Calculated properties

| crystal | symmetry | case | functional | remark | result | experiment |
|---|---|---|---|---|---|---|
| hexagonal molybdenum monophosphide (MoP) | P6<sub>3</sub>/mmc | +2% (0001) biaxial strain | SevenNet-l3i5 (machine-learned potential) | without LO-TO splitting | highest Γ-point phonon frequency 386 cm-1 | unstrained MoP (P-6m2): highest zone-centre phonon = 409 cm⁻¹ (single crystal, Raman at room temperature) |
| kyawthuite (bismuth antimonate) | - | +3.6% shear deformation between [010] and [001] | SCAN | - | electron band mass 0.67 mₑ | - |